Calculated properties

compound & space group & system & theory & remark & result & measured \\
\hline
RbLiGd2S4 & Cmcm & - & r2SCAN+rVV10 & - & net magnetization 0.00 μB/atom & - \\
LiHfIrSn & P4mm, #99 & - & r²SCAN & - & net magnetization 0.00 μB/atom & - \\
(H$_3$O)H$_2$SO$_4$(HSO$_4$)·H$_2$O & P1, #1 & without spin polarization & r²SCAN & - & volume per atom 10.2 A^3/atom & H4SO5 (P21/c): volume = 9.63 Å³/atom (160 K, diffraction) \\
LiRh(CO$_3$)$_2$ & R-3, #148 & - & r²SCAN & - & net magnetization 0.00 μB/atom & - \\
Ni$_3$Mo$_2$O$_8$(SeO$_3$) & P-1, #2 & - & r2SCAN+U & - & largest atomic magnetic moment 1.69 Bohr magnetons; μ_0M_s 0.00 T; min(E$_{non}$-FM) − E$_{FM}$ -1 meV per magnetic atom & - \\
NiFeVO$_4$ & P4$_1$22, #91 & - & r2SCAN+U & - & volume per atom 10.4 A^3/atom & - \\
ScFe6Ge4As2 & P6/mmm & - & GGA-PBE & - & net magnetization 0.00 μB/atom & - \\
Zr2SnO2Se4 & R-3m & - & r2SCAN+rVV10 & - & ΔH$_f$ -1.89 eV/atom & - \\
CuAl2-type Ta2Ni & I4/mcm & - & r²SCAN & - & elastic shear modulus 98.2 GPa; elastic modulus 258 GPa & - \\
DyIr4Ge2 & P4_2/mnm & - & GGA-PBE & 4f levels left out & computed E$_{gap}$ 0.00 eV & - \\
Gd$_2$AlBC$_2$ & R-3m, #166 & - & r²SCAN & - & largest atomic magnetic moment 6.94 Bohr magnetons; μ_0M_s 0.00 T; absolute spin polarisation at the Fermi level 0.0 %; min(E$_{non}$-FM) − E$_{FM}$ -4 meV per magnetic atom & - \\
Tl$_3$VI$_6$ & R3, #146 & u: 6.5, double counting: following, kelvin: 600 & PBEsol+DMFT at 600 K with U = 6.5 eV & - & magnetic-ion PDOS normalized to the total DOS at the poorer DMFT gap edge (0 when the gap is absent or determined by a wide band) 55 % & - \\
NaAgF4 & C2/m & - & AFQMC on cohesion (against r2SCAN) & - & auxiliary-field quantum Monte Carlo correction to the cohesive energy -0.17 eV/atom & - \\
erbium trichloride (ErCl$_3$) & P6$_3$/m, #176 & - & r²SCAN & - & volume per atom 25.4 A^3/atom & - \\
vanadium(IV) oxybromide (VOBr$_2$) & Ama2, #40 & - & r2SCAN+U & - & computed minimum direct energy gap 1.41 eV & - \\
BaAgO$_2$ & P4/mmm, #123 & - & r²SCAN & - & density 6.87 g/cc; energy relative to competing phases -16 meV atom⁻¹; cohesion energy 4.27 eV/atom; density of states at the Fermi energy 0.15 per eV per atom & - \\
B2 LaIn & - & - & the RPA on formation and cohesion (on PBEsol's orbitals) & from fcc In & RPA energy of formation ΔE$_f$ -0.56 eV/atom & - \\
Co2Se3S & R-3 & - & r²SCAN & - & density 6.56 g/cc; energy relative to competing phases 33 meV atom⁻¹; cohesion energy 3.67 eV/atom; density of states at the Fermi energy 0.28 per eV per atom & - \\
RhGe$_3$P$_3$ & R3m, #160 & - & r²SCAN & - & volume per atom 18.3 A^3/atom & - \\
Mn$_4$Ni$_3$Sb$_4$ & P-43m, #215 & - & r²SCAN & - & largest atomic magnetic moment 3.97 Bohr magnetons; μ_0M_s 0.95 T; absolute spin polarisation at the Fermi level 53 %; min(E$_{non}$-FM) − E$_{FM}$ 97 meV per magnetic atom & - \\
LiFeO$_3$ & Fddd, #70 & - & r2SCAN+U & - & density 3.85 g/cc; energy relative to competing phases 156 meV atom⁻¹ & - \\
NaAuTe & P6$_3$/mmc, #194 & - & HSEsol & - & density 7.44 g/cc; energy relative to competing phases -11 meV atom⁻¹ & - \\
Fe$_3$Sn$_2$F$_{13}$ & C2, #5 & - & GGA-PBE & - & net magnetization 0.00 μB/atom & - \\
NASICON-type FeTi$_4$(PO$_4$)$_6$ & - & - & r2SCAN+U & the magnetic order is undecided & net magnetization 0.11 μB/atom & - \\